Simulation summary

rock-salt ScAs (space group Fm-3m) / DFT (PBEsol) / density of states within about 0.2 eV of the Fermi energy 0.139 states/eV per atom / Hill-averaged shear modulus GH 57.94 GPa / VRH Young's modulus 143.9 GPa / elastic stiffness coefficient c11 214.7 GPa / elastic stiffness coefficient c12 32.13 GPa / elastic stiffness coefficient c44 42.38 GPa
molybdenum niobium nitride Mo3NbN4 (space group P4/mmm, tetragonal), with the lattice vectors of Ti3NbN4 / DFT (r2SCAN) / density of states within about 0.2 eV of the Fermi energy 0.630 states/eV per atom
cubic lutetium dihydride / DFT (PBEsol) / density of states within about 0.2 eV of the Fermi energy 0.191 states/eV per atom / mean Fermi velocity ⟨vF⟩ 7.207 10⁵ m/s / ħω_p (directional average) 5.136 eV / direction-averaged ρλ 13.72 10⁻¹⁶ Ω m²
PtIn2 (space group Fm-3m) / DFT (r2SCAN) / density of states within about 0.2 eV of the Fermi energy 0.361 states/eV per atom / mean Fermi velocity ⟨vF⟩ 11.91 10⁵ m/s
wolfram / DFT (r2SCAN) / density of states within about 0.2 eV of the Fermi energy 0.391 states/eV per atom / mean Fermi velocity ⟨vF⟩ 8.580 10⁵ m/s / ħω_p (directional average) 7.449 eV / direction-averaged ρλ 9.009 10⁻¹⁶ Ω m²; vs experimental value: plasma energy 6.41 eV (Drude fit by eye to infrared optical constants); W (Im-3m): product of resistivity and mean free path 10.1 10⁻¹⁶ Ω m² (film, by Fuchs' model, Fuchs-Sondheimer fit of resistivity against thickness)
strontium zinc antimonide SrZn2Sb2 (space group P-3m1, trigonal) / WC / density of states within about 0.2 eV of the Fermi energy 0.041 states/eV per atom
intermetallic YPt5 (space group P6/mmm, hexagonal), with the lattice vectors of YCu5 / DFT (PBEsol) / density of states within about 0.2 eV of the Fermi energy 0.609 states/eV per atom / ħω_p (directional average) 6.280 eV / intraband plasma energy for polarisation parallel to the basal plane 5.459 eV / bare c-axis plasma frequency ωp,c 7.661 eV / direction-averaged ρλ 7.802 10⁻¹⁶ Ω m² / resistivity–mean free path product in the basal plane 10.11 10⁻¹⁶ Ω m²
intermetallic NbTa2 (space group P-3m1, trigonal) / DFT (r2SCAN) / density of states within about 0.2 eV of the Fermi energy 1.252 states/eV per atom / mean Fermi velocity ⟨vF⟩ 3.966 10⁵ m/s / Hill-averaged shear modulus GH 58.99 GPa / VRH Young's modulus 160.7 GPa / elastic stiffness coefficient c11 271.4 GPa / elastic stiffness coefficient c12 161.8 GPa
intermetallic AgCuAl2 (space group P2/m, monoclinic) / DFT (PBEsol) / density of states within about 0.2 eV of the Fermi energy 0.320 states/eV per atom / mean Fermi velocity ⟨vF⟩ 8.768 10⁵ m/s / Hill-averaged shear modulus GH 35.60 GPa / VRH Young's modulus 96.54 GPa / Poisson's ratio from the Hill-averaged bulk and shear moduli 0.356 / polycrystalline longitudinal sound velocity 5.013 km s⁻¹
titanium tantalum tungsten nitride Ti2TaWN2 (space group P4mm, tetragonal) / DFT (r2SCAN) / density of states within about 0.2 eV of the Fermi energy 0.787 states/eV per atom
gold / DFT (r2SCAN) / density of states within about 0.2 eV of the Fermi energy 0.271 states/eV per atom / mean Fermi velocity ⟨vF⟩ 14.23 10⁵ m/s
platinum / WC+SOC / density of states within about 0.2 eV of the Fermi energy 1.567 states/eV per atom / mean Fermi velocity ⟨vF⟩ 4.120 10⁵ m/s
full-Heusler LuPd2Pb / LAK / density of states within about 0.2 eV of the Fermi energy 0.452 states/eV per atom / mean Fermi velocity ⟨vF⟩ 6.532 10⁵ m/s
titanium(II) selenide (space group P-6m2, hexagonal), with the lattice vectors of TiS / DFT (PBE) / density of states within about 0.2 eV of the Fermi energy 0.180 states/eV per atom / mean Fermi velocity ⟨vF⟩ 2.633 10⁵ m/s
hcp Sc (space group P63/mmc) / DFT (r2SCAN) / density of states within about 0.2 eV of the Fermi energy 1.808 states/eV per atom / mean Fermi velocity ⟨vF⟩ 2.539 10⁵ m/s
titanium disilicide (space group Fm-3m, cubic) / DFT (PBEsol) / density of states within about 0.2 eV of the Fermi energy 1.099 states/eV per atom / mean Fermi velocity ⟨vF⟩ 3.561 10⁵ m/s / relative energy vs. the Fddd polymorph 759.7 meV atom⁻¹
AuPd2In (space group P-3m1) / LAK (remark: doubtful) / density of states within about 0.2 eV of the Fermi energy 0.364 states/eV per atom / mean Fermi velocity ⟨vF⟩ 7.390 10⁵ m/s
zirconium(IV) carbide (space group Fm-3m, cubic), with the lattice vectors of TiC / LDA+SOC / density of states within about 0.2 eV of the Fermi energy 0.125 states/eV per atom
tungsten zirconium titanium nitride WZrTi2N2 (space group Amm2, orthorhombic) / LAK / density of states within about 0.2 eV of the Fermi energy 0.509 states/eV per atom
B2 RhAl (space group Pm-3m), at 1.5 GPa / DFT (PBEsol) / density of states within about 0.2 eV of the Fermi energy 0.261 states/eV per atom / mean Fermi velocity ⟨vF⟩ 5.761 10⁵ m/s / ħω_p (directional average) 4.927 eV / direction-averaged ρλ 17.03 10⁻¹⁶ Ω m²
tantalum molybdenum nitride Ta2MoN3 (space group P-62m, hexagonal) / AM05 / density of states within about 0.2 eV of the Fermi energy 0.597 states/eV per atom
rhodium(IV) oxide (space group P42/mnm, tetragonal), (110) biaxial strain, ε = -4.5% / DFT (r2SCAN) / density of states within about 0.2 eV of the Fermi energy 0.538 states/eV per atom / ħω_p (directional average) 3.663 eV / direction-averaged ρλ 11.43 10⁻¹⁶ Ω m² / strain-induced change in total energy 96.28 meV atom⁻¹ / mean in-plane normal stress in the tension-positive convention -36.23 GPa
dyscrasite (Ag3Sb) (space group Pmm2, orthorhombic) / PBE+D3(BJ) / density of states within about 0.2 eV of the Fermi energy 0.275 states/eV per atom / mean Fermi velocity ⟨vF⟩ 9.226 10⁵ m/s
rocksalt indium(II) telluride / PW91 / density of states within about 0.2 eV of the Fermi energy 0.457 states/eV per atom / mean Fermi velocity ⟨vF⟩ 10.08 10⁵ m/s